First-principles data

crystal; symmetry; functional; remark; ΔH_f [eV atom⁻¹]; experiment
Pd3ScZn2; #123; PET-OMAD-S (machine-learned potential); -; -0.69; -
SnCd2GeN4; #82; WC; -; 0.06; -
strontium disilicide; #194; RPA@r2SCAN; -; -0.33; SrSi2 (I41/amd): formation enthalpy = -120.9 kJ/mol (298 K, Knudsen effusion mass spectrometry and weight loss)
Ir2TaScCa; #119; WC; -; -0.58; -
ZrHfCa2N4; #10; LDA; -; -1.97; -
GaCuAgIr; #216; LDA; -; -0.06; -
Ga4In2As3Sb3; #156; PBEsol; -; -0.17; -
Y4GaN5; #44; PET-OMat-S+D3(BJ) (machine-learned potential); -; -1.34; -
Ir6RuV; #123; PBEsol; -; -0.23; -
CuPt2Ag; #47; LDA; -; 0.01; -
ordered Sc0.8Al0.2N; #71; OFR2; -; -1.95; -
K2ScTlI6; R3; PET-OMat-S (machine-learned potential); -; -1.34; -
Ge4SSe2Te; Cmmm; PET-OMat-S (machine-learned potential); -; -0.16; -
GeSi4C5; Cm; PET-OMat-S (machine-learned potential); -; 0.60; -
InCd2NaSe2S2; #42; PBEsol; -; -0.70; -
Pt9Ti2Hf; #164; vdW-DF-cx; doubtful: it includes the strain energy of another functional's geometry; -0.94; -